rubidium aluminum fluoride RbAlF$_4$ (space group P-62m) | r²SCAN+rVV10 | volume 14.2 Å³ per atom [measured: RbAlF4 (P4/mbm): volume = 13.75 Å³/atom (diffraction)]
intermetallic La$_3$MgBi$_5$ (space group P6$_3$/mcm) | r²SCAN+rVV10 | volume 30.3 Å³ per atom
intermetallic VW$_3$ (space group Immm) | DFT-r2SCAN | volume 15.2 Å³ per atom
dysprosium copper antimonide Dy$_3$Cu$_3$Sb$_4$ (space group I-43d) | DFT-r2SCAN | volume 21.7 Å³ per atom
cesium barium fluoride Cs$_4$BaF$_6$ (space group R-3c) | DFT-r2SCAN | volume 25.9 Å³ per atom
CaCrF6 (space group R-3) | r²SCAN+U | volume 14.3 Å³ per atom [measured: volume = 14.54 Å³/atom (diffraction)]
intermetallic Mo$_3$Al$_8$ (space group C2/m) | DFT-r2SCAN | volume 14.9 Å³ per atom
protactinium vanadium oxide PaVO$_5$ (space group Pbcm) | DFT-r2SCAN | volume 13.4 Å³ per atom
nickel vanadium selenide NiV$_2$Se$_4$ (space group C2/m) | r²SCAN+rVV10 | volume 18.4 Å³ per atom [measured: volume = 17.41 Å³/atom (diffraction)]
C15 HfW$_2$ | r²SCAN+rVV10 | volume 18.1 Å³ per atom [measured: volume = 18.28 Å³/atom (diffraction)]
sodium thallium molybdenum fluoride NaTl$_2$MoF$_6$ (space group Fm-3m) | r²SCAN+U | volume 16.0 Å³ per atom [measured: volume = 16.17 Å³/atom (diffraction)]
Ca2Cu (space group Pnma) | optB86b-vdW | volume 29.3 Å³ per atom